Calculated properties

compound	symmetry	case	functional	result	expt.
CoFe₃Sc₂	#166	-	DFT-r2SCAN	net spin moment 1.13 μB/atom	-
orthorhombic CaGeO₃ perovskite	-	-	DFT-r2SCAN	mean atomic volume 10.4 A^3/atom	volume 10.32 Å³/atom (diffraction)
Zn₃Sb₂As₄	#14	-	DFT-r2SCAN	theoretical energy gap 0.42 eV	-
K4Si2(OH)F11	P212121	(012) surface	DFT-r2SCAN	γ_surf 0.23 J m-2	-
MgCr2C	P63/mmc	(0001) surface	DFT-PBEsol	γ_surf 1.61 J m-2	-
Ni₂CuO₃	#12	-	UppASD on a fit to orders in HSE06	Néel temperature used in the spin-dynamics simulation 571 K; frequency at the top of the magnon spectrum at 300 K 39.6 THz; spectral width of the highest-frequency magnon peak at 300 K 4.4 THz	-
TaOsCu₂O₆	#148	-	r²SCANh	net spin moment 0.00 μB/atom	-
Ru₂O₅	#15	(111̄) surface plane	DFT-r2SCAN	γ_surf 1.11 J m-2	-
KSr5Ru3Ta2O18	R3	-	DFT-r2SCAN	enthalpy of formation -2.48 eV/atom	-
GaCoV₃N	#198	-	DFT-r2SCAN	modulus of elasticity in shear 132 GPa; elastic modulus (E) 333 GPa	-
NbLaSe₄	#3	-	r²SCAN+rVV10	ρ_calc 6.28 g cm⁻³; E_compound − E_competing phases 165 meV atom⁻¹; cohesive energy Ec 5.00 eV/atom; total density of states (TDOS) at EF 0.35 per eV per atom	-
TiCaO	#164	-	DFT-r2SCAN	enthalpy of formation -1.78 eV/atom	-